DFT results

Task: estimate the HSE06 result for Hf(AsO4)Cl (P-1).
Answer: calculated bandgap 4.81 eV

Task: estimate the PBE result for SrEuAuAs (F-43m).
Answer: density 7.87 g/cm³, formation energy ΔE_cp relative to the most competing phases 60 meV per atom, cohesive energy 3.37 eV atom⁻¹ and N(E_F) 0.12 per eV per atom

Q: What does r2SCAN give for URuB4 (Cmmm)?
A: The V/N is 10.2 Å³ per atom.

Task: estimate the HSEsol result for trisodium arsenide (Na3As) (P6_3cm).
Answer: V/N 24.3 Å³ per atom
Measurements on Na3As (P63/mmc) find a volume of 25.17 Å³/atom (diffraction).

Q: What does r2SCAN+rVV10 give for CoTeBr (C2/m)?
A: The density is 6.36 g/cm³, the formation energy ΔE_cp relative to the most competing phases is 102 meV per atom and the cohesive energy is 3.30 eV atom⁻¹.

Q: What does LDA give for Sn9Si16O30S20 (C2) (compare: mixture)?
A: The LDA equilibrium volume is 17.83 Å³ per atom and the energy of formation ΔE_f (DFT-LDA) is -2.014 eV atom⁻¹.

Task: estimate the r2SCAN+U result for Cs2Co2O5 (R3m).
Answer: formation energy -1.20 eV atom⁻¹

Q: What does r2SCAN give for CrB-type scandium monosilicide (Cmcm)?
A: The shear modulus is 76 GPa and the Young's modulus E is 184 GPa.